DFT results

According to HSE06@PBE, SbY₃O₆ (space group R3) has a theoretical minimum direct band gap of 4.118 eV.
According to GFN1-xTB (tight binding), WTiS₂Se₂ (space group P6̄m2) (remark: doubtful: the gap is so narrow that the bands may be crossed or inverted) has a theoretical minimum direct band gap of 0.298 eV.
According to PBE, Sr₂HfSnO₆ (space group Fm3̄m) (under 2 GPa pressure) has a theoretical minimum direct band gap of 3.918 eV.
According to PBEsol, LuScGa₂O₆ (space group P3̄m1) has a theoretical minimum direct band gap of 2.978 eV.
According to PBE+D3, In₂SeS (space group P6̄m2) has a theoretical minimum direct band gap of 0.399 eV.
At the r2SCAN+D3(BJ) level, hexagonal CdTe (initial structure: wurtzite) shows a theoretical minimum direct band gap of 1.280 eV. Experimentally, CdTe (P63mc) has a band gap of 1.47 eV (film, UV-Vis absorption).
At the PBE level, HfSnO₄ (space group P2₁) (lattice parameters set to HfTiO₄ values) shows a theoretical minimum direct band gap of 3.418 eV.
According to HSE06@PBE, InAlP2 (space group P3m1) (+3% uniaxial strain along [1-100]) has a theoretical minimum direct band gap of 1.944 eV. Experiment gives In0.5Al0.5P (zincblende random alloy, F-43m) a smallest direct gap of 2.6 eV (film, low-temperature optical absorption).
According to r2SCAN+D4, Sb₂Se₃ (space group C2/m) has a theoretical minimum direct band gap of 0.402 eV. Experiment gives Sb2Se3 (phase not stated) a smallest direct gap of 1.17 eV (polycrystal, stoichiometric).
According to HSE06@PBE, Ga₈Te₂Se₅S (space group P3m1) (uniaxially strained by -0.5% along [112̄0]) has a theoretical minimum direct band gap of 0.988 eV.
At the LAK level, GeSi₉ (space group Cm) (uniaxially strained by +1% along [010]) shows a theoretical minimum direct band gap of 1.512 eV.
According to rSCAN, wurtzite CdSe (space group P63mc) has a theoretical minimum direct band gap of 1.055 eV. Experimentally, it has a band gap of 1.74 eV (α, 298 K).
At the vdW-DF level, Na3LiI4 (space group P-43m) shows a theoretical minimum direct band gap of 3.989 eV.
At the PBEsol level, WMoO₆ (space group Pmm2) shows a theoretical minimum direct band gap of 0.602 eV.
At the PBEsol0 level, cuprite (Cu₂O) shows a theoretical minimum direct band gap of 2.839 eV. When it is measured, the band gap is 2.2 eV (cuprite).
According to HSE06@PBE, InGaSTe (space group Pm) has a theoretical minimum direct band gap of 1.608 eV.
At the PBEsol level, GeSiO₄ (space group P2₁2₁2) (under biaxial strain of +1.2% in the (100) plane) shows a theoretical minimum direct band gap of 2.996 eV.
According to PBE, ferroelectric LiNbO₃ (space group R3c) ((112̄0)-plane biaxial strain: +2.4%, cell clamped out of plane) has a theoretical minimum direct band gap of 3.487 eV. As measured, unstrained LiNbO3 (R3c) has a smallest direct gap of 3.8 eV (single crystal, optical absorption).
According to LDA, HfWO5 (space group Pm) has a theoretical minimum direct band gap of 0.641 eV.
At the HSE06@PBE level, β-SnF₂ (space group P2₁2₁2₁) shows a theoretical minimum direct band gap of 4.872 eV.
According to LDA (VWN), K₃Cl₂Br (space group P3̄m1) (under biaxial strain of -1% in the (0001) plane) has a theoretical minimum direct band gap of 4.254 eV.
According to r2SCAN, Sn₅GeSi₄ (space group Imm2) has a theoretical minimum direct band gap of 0.985 eV.
According to HSE06@PBE, HCl (space group I4mm) (under 3 GPa pressure) has a theoretical minimum direct band gap of 6.778 eV.
At the HSE06 level, ZnTe (space group F4̄3m) shows a theoretical minimum direct band gap of 1.993 eV. Experimentally, it has a band gap of 2.2 eV (approximate).
According to HSE06@PBE, LiBaGaF₆ (space group P3̄1c) (uniaxially strained by -0.5% along [0001]) has a theoretical minimum direct band gap of 8.401 eV.
At the PBEsol+D3(BJ) level, Zn₅S₄Se (space group I4̄m2) shows a theoretical minimum direct band gap of 2.135 eV.
At the PBEsol level, Tl3SbTe3 (space group R3m) (+4.5% shear strain between [0001] and [11-20]) (remark: doubtful: the gap is so narrow that the bands may be crossed or inverted) shows a theoretical minimum direct band gap of 0.142 eV.
According to LDA, 6H-SiC (space group P6₃mc) has a theoretical minimum direct band gap of 3.080 eV. When SiC (3C, F-43m) is measured, the smallest direct gap is 5.8 eV (X5v-X1c critical point transition, assigned with band calculation, reflectivity).
According to HSE06, InYAlN₃ (space group P2₁) has a theoretical minimum direct band gap of 3.364 eV.
At the HSE06@PBE level, Li2HgGeO4 (space group C2221) (-1.5% uniaxial strain along [010]) shows a theoretical minimum direct band gap of 3.061 eV.
According to r2SCAN+D3(BJ), LaYAl₂O₆ (space group Imm2) has a theoretical minimum direct band gap of 4.671 eV.
According to GW (G0W0@PBE), Ga₂AlP₂Sb (space group I4̄m2) has a theoretical minimum direct band gap of 1.125 eV.